According to r2SCAN+D3(BJ), ilmenite-type MgGeO3 in R-3 (-2% uniaxial strain along [0001]) has a volume of 9.5 Å³ per atom. Experimentally, unstrained MgGeO3 (R-3) has a volume of 9.67 Å³/atom (diffraction).
At the SOGGA level, trigonal Ba3Se2Te in P-3m1, trigonal (on the lattice of Sr3Se2Te) shows a computed energy gap of 1.06 eV.
According to GGA-PBEsol, monoclinic CsRbAs2F8 in C2, monoclinic (remark: without LO-TO splitting) has a top zone-centre optical mode of 626 cm^-1.
At the HSE level, orthorhombic Ta2VCN2 in Ama2, orthorhombic shows a volume of 10.8 Å³ per atom.
At the r²SCAN level, tetragonal NiRh2Zn3 in P4/mmm, tetragonal shows a computed energy gap of 0.00 eV.
At the LDA level, cubic MgTiCuZn in F-43m, cubic (+3% biaxial strain in the (110) plane) shows a computed energy gap of 0.00 eV.
According to LDA, monoclinic Cd4Zn2SeS3Te2 in C2, monoclinic (remark: doubtful) has a reciprocal of the direction-averaged inverse hole effective mass of 0.173 m₀.
According to GGA-PBEsol, ScTaMo4 in F-43m (remark: without LO-TO splitting) has a top zone-centre optical mode of 354 cm^-1.